Simulation summary

[r²SCAN] (110) Au2BiMg surface (space group P4/mmm, #123), t_film = 7.3 Å: electron work function = 4.17 eV
[GGA-PBEsol] (010) Ag2Si4Y3 surface (space group C2/m, #12), t_film = 8.4 Å: density of states N(E) averaged over approximately E_F ± 0.2 eV = 0.431 states/eV per atom
[r²SCAN] N4Zr3 (space group R-3m, #166): cell volume per atom = 12.3 Å^3/atom [experimental value: N4Zr3 (I-43d): volume 10.94 Å³/atom (diffraction)]
[vdW-DF-cx] (110) CuHfIrSc surface (space group F-43m, #216), t_film = 9.1 Å: electron work function = 3.36 eV
[HSE] Ga5Mg (space group R32, #155), Ca dopant on a Mg site, 25% Ca doping (remark: doubtful): density of states N(E) averaged over approximately E_F ± 0.4 eV = 0.326 states/eV per atom
[r²SCAN] ordered Mg0.5Zn0.5La (space group Fm-3m, #225): density of states N(E) averaged over approximately E_F ± 0.2 eV = 0.969 states/eV per atom, mean Fermi speed = 3.517 10⁵ m/s
[HSE12] (100) Al2InPd8 surface (space group C2/m, #12), t_film = 19.3 Å: calculated electronic band gap = 0.00 eV
[GGA-PBEsol] Al2O3 (space group Pbcn), Mo substituting for Al, 12.5% Mo: total spin magnetic moment of the cell = 3 μB
[r²SCAN] (100) Al2Fe3 surface (space group Fdd2, #43), t_film = 4.3 Å (remark: doubtful: it includes the strain energy of another functional's geometry): specific surface energy = 1.83 J/m2
[r2SCAN+D4] Au5Cu6Zn (space group Immm, #71): heat of formation = -0.06 eV per atom
[r²SCAN] Ga2MgO4 (space group R3m, #160): heat of formation = -2.36 eV per atom
[GGA-PBEsol] BeCN2 (space group I-42d, #122), Zn dopant on a Be site, substituted fraction x = 1/12: energy of substitution = 1.66 eV